Calculations on Mn3 Mo1 Pd12 in P4/mmm (under 6 GPa pressure) with GGA-PBEsol yield a lattice constant a of 3.828 Å, a lattice constant c of 15.31 Å, a density of 11.38 g/cm³, a mean distance to the nearest neighbour of 2.686 Å, a shortest distance from Mo to its first shell of neighbours of 2.692 Å and a longest distance from Mo to its first shell of neighbours of 2.707 Å.
With r²SCAN, we obtain for Co1 Mg2 Sn1 in P63/mmc (biaxially strained by +0.5% in the (0001) plane) a lattice constant a of 4.412 Å, a lattice constant c of 8.610 Å, a density of 5.177 g/cm³, a mean distance to the nearest neighbour of 2.678 Å, a shortest distance from Mg to its first shell of neighbours of 2.809 Å and a longest distance from Mg to its first shell of neighbours of 2.993 Å.
Experimentally, unstrained Pt2Si (α, ZrH2 type, I4/mmm) has a density of 15.196 g/cm³ (at 34 at.% Si, X-ray density). Experimentally, unstrained Pt2Si (I4/mmm) has a = 3.948, c = 5.963 Å (diffraction). Calculations on α-Pt2Si (uniaxial strain ε = -2% along [110]) with r²SCAN yield a lattice constant a of 3.905 Å, a lattice constant c of 6.026 Å, a density of 15.12 g/cm³, a mean distance to the nearest neighbour of 2.466 Å, a shortest distance from Si to its first shell of neighbours of 2.466 Å and a longest distance from Si to its first shell of neighbours of 2.466 Å.
Calculations on IrCu11 in P-62m (+1.5% biaxial strain in the (11-20) plane) with r²SCAN yield a lattice constant a of 4.456 Å, a lattice constant c of 8.495 Å, a density of 10.29 g/cm³, a mean distance to the nearest neighbour of 2.529 Å, a shortest distance from Ir to its first shell of neighbours of 2.537 Å and a longest distance from Ir to its first shell of neighbours of 2.618 Å.